Calculated properties

- rhombohedral ordered Na0.5Li0.5MgCl3 (R3, No. 146), compare: mixture: LDA V_LDA 19.77 Å³ per atom, LDA-calculated formation enthalpy ΔHf at 0 K -2.031 eV per atom
- cotunnite-type calcium fluoride, compare: structure: LDA V_LDA 11.48 Å³ per atom, LDA-calculated formation enthalpy ΔHf at 0 K -4.188 eV per atom [experimental value: CaF2 (Fm-3m): volume 13.59 Å³/atom (diffraction), formation enthalpy -290.3 kcal/mol, or -4.196 eV/atom]
- CaRh2P2 (I4/mmm), compare: structure: LDA V_LDA 14.93 Å³ per atom, LDA-calculated formation enthalpy ΔHf at 0 K -1.085 eV per atom
- trigonal CaY5As4 (P-3m1, No. 164), compare: mixture: LDA V_LDA 26.37 Å³ per atom, LDA-calculated formation enthalpy ΔHf at 0 K -1.256 eV per atom
- hexagonal SrNiSb (P-6m2, No. 187), compare: mixture: LDA V_LDA 23.64 Å³ per atom, LDA-calculated formation enthalpy ΔHf at 0 K -0.676 eV per atom
- triclinic BaAl2TeI6 (P1, No. 1), compare: mixture: LDA V_LDA 38.77 Å³ per atom, LDA-calculated formation enthalpy ΔHf at 0 K -0.929 eV per atom
- tetragonal dihafnium silicide (I4/mcm, No. 140), compare: elements: LDA V_LDA 17.68 Å³ per atom, LDA-calculated formation enthalpy ΔHf at 0 K -0.791 eV per atom [experimental value: formation enthalpy -0.6505 eV/atom]
- cubic PdHgPb (F-43m, No. 216), compare: mixture: LDA V_LDA 22.22 Å³ per atom, LDA-calculated formation enthalpy ΔHf at 0 K -0.172 eV per atom
- Ta3Sb (Pm-3n), compare: elements: LDA V_LDA 17.58 Å³ per atom, LDA-calculated formation enthalpy ΔHf at 0 K -0.150 eV per atom [experimental value: volume 18.24 Å³/atom (diffraction)]
- BaSi2 (P6/mmm), compare: structure: LDA V_LDA 23.66 Å³ per atom, LDA-calculated formation enthalpy ΔHf at 0 K -0.437 eV per atom [experimental value: volume 26.87 Å³/atom (diffraction); BaSi2 (Pnma): formation enthalpy -140 kJ/mol (powder, Knudsen effusion vapour pressures)]
- orthorhombic Rh4As (Cmmm, No. 65), compare: mixture: LDA V_LDA 14.33 Å³ per atom, LDA-calculated formation enthalpy ΔHf at 0 K -0.075 eV per atom, highest LDA on-site magnetic moment 0.00 Bohr magnetons
- Heusler LuCu2In (Fm-3m, No. 225), compare: mixture: LDA V_LDA 16.09 Å³ per atom, LDA-calculated formation enthalpy ΔHf at 0 K -0.342 eV per atom [experimental value: volume 17.24 Å³/atom (diffraction)]